First-principles data

Calculations on Y2ScInN4 [Cm, monoclinic] (biaxially strained by +1% in the (001) plane) with PBEsol (remark: doubtful) yield an ε(0) of 63.8.

With PBE, we obtain for calcite-type scandium orthoborate (3 GPa) an ε(0) of 14.4.

With PBEsol, we obtain for KO3Cl phase II [R3m] an ε(0) of 5.7. When KO3Cl (P21/m) is measured, the static permittivity is 5.1 (293 K).

Calculations on rock-salt barium monotelluride [Fm-3m, cubic] with PBEsol yield an ε(0) of 12.8.

Calculations on cubic boron monoarsenide [F-43m, cubic] (shear strain of +2.25% between the [110] and [001] directions) with PBEsol yield an ε(0) of 10.0.

Calculations on rhombohedral SbI3 [R-3] (at 2 GPa) with PBE+D3(BJ) yield an ε(0) of 18.0. As measured, SbI3 (R-3) at ambient pressure has a static permittivity of 9.1 (at 3.75e8 Hz).

Calculations on Sr2HfTiO6 [I4/m, tetragonal] with PBEsol yield an ε(0) of 57.7. Experiment gives SrHf0.5Ti0.5O3 (alloy) a static permittivity of 62.8 (epitaxial film, grown at 750 °C).

With PBEsol, we obtain for ordered ZnSe0.25S0.75 [P-43m, cubic] an ε(0) of 9.3.

With PBE, we obtain for wurtzite GaN [P63mc] (-1.5% biaxial strain in the (0001) plane) an ε(0) of 10.5. As measured, unstrained GaN (2H, P63mc) has a static permittivity of 8.9.

Calculations on YScGaN3 [P3m1, trigonal] with PBEsol yield an ε(0) of 50.3.

With r2SCAN, we obtain for cubic rubidium silicofluoride (+1% uniaxial strain parallel to [001]) an ε(0) of 4.7.

With PBE, we obtain for Al5P3As2 [R3m] an ε(0) of 10.8.

Calculations on indium(II) sulfide [P63/mmc, hexagonal] with PBE+D3(BJ) (remark: doubtful) yield an ε(0) of 9.6.

Calculations on CaF2 [Fm-3m] (+0.5% biaxial strain in the (111) plane) with LDA yield an ε(0) of 7.4. Experiment gives unstrained CaF2 (fluorite, Fm-3m) a static permittivity of 6.8 (298 K, colourless).

Calculations on InGa2Al3N6 [P3m1, trigonal] with PBE (remark: doubtful) yield an ε(0) of 10.3.

Calculations on Al3PAs2 [I-4m2, tetragonal] with LDA yield an ε(0) of 11.1.

With PBE, we obtain for wurtzite cadmium monosulfide (remark: doubtful) an ε(0) of 10.1. As measured, CdS (P63mc) has a static permittivity of 9.02 (300 K, for shear acoustic mode).

Calculations on zinc monoxide [P42/mnm, tetragonal] (biaxially strained by +0.5% in the (001) plane) with PBE (remark: doubtful) yield an ε(0) of 10.3. As measured, unstrained ZnO (P63mc) has a static permittivity of 8.84.

Calculations on bismuth antimonate [Cmmm, orthorhombic] (biaxially strained by -0.8% in the (001) plane) with PBEsol yield an ε(0) of 21.4. Experiment gives unstrained BiSbO4 (C2/c) a static permittivity of 20.1 (powder, dielectric measurement at 1 MHz).

With PBE, we obtain for ordered Ge0.75Si0.25O2 [C2, monoclinic] (biaxially strained by +1.6% in the (010) plane) an ε(0) of 5.1.

With PBEsol, we obtain for lanthanum copper oxyselenide [P4/nmm, tetragonal] an ε(0) of 20.2.

With PBE+D3(BJ), we obtain for ordered Ge0.5Si0.5C [P-6m2, hexagonal] (-0.5% uniaxial strain parallel to [0001]) an ε(0) of 16.5.

With PBE+D3(BJ), we obtain for CaBiS2F [P4/nmm, tetragonal] (remark: doubtful) an ε(0) of 68.1.

With LDA, we obtain for BaCuSeF [P4/nmm, tetragonal] (remark: doubtful) an ε(0) of 12.8.

Calculations on cubic aluminium arsenide (shear strain of +3% between the [001] and [110] directions) with PBE yield an ε(0) of 11.6. In experiments on unstrained AlAs (zincblende, F-43m), the static permittivity is 10.1 (298 K).

Calculations on gallium monophosphide [R-3m, rhombohedral] (biaxially strained by +1% in the (11-20) plane) with r2SCAN yield an ε(0) of 12.4. As measured, unstrained GaP (cubic, F-43m) has a static permittivity of 11.1.

With PBEsol, we obtain for KMgP [P4/nmm] an ε(0) of 11.3.

With PBEsol, we obtain for KInTe2 [I4/mcm, tetragonal] (constrained to the TlInTe2 lattice) (remark: doubtful) an ε(0) of 12.4.

Calculations on GaAl2As3 [I-4m2, tetragonal] (biaxially strained by -2% in the (001) plane) with PBE (remark: doubtful) yield an ε(0) of 12.9.

Calculations on YSc2InN4 [R-3m, rhombohedral] (-3.6% uniaxial strain parallel to [0001]) with PBEsol yield an ε(0) of 46.8.

With r2SCAN, we obtain for ordered Sn0.2Si0.8C [I-4m2, tetragonal] (shear strain of +5.4% between the [100] and [001] directions) an ε(0) of 10.7.

With PBEsol, we obtain for MgLa2S4 [Fd-3m] (at 3 GPa) an ε(0) of 14.5.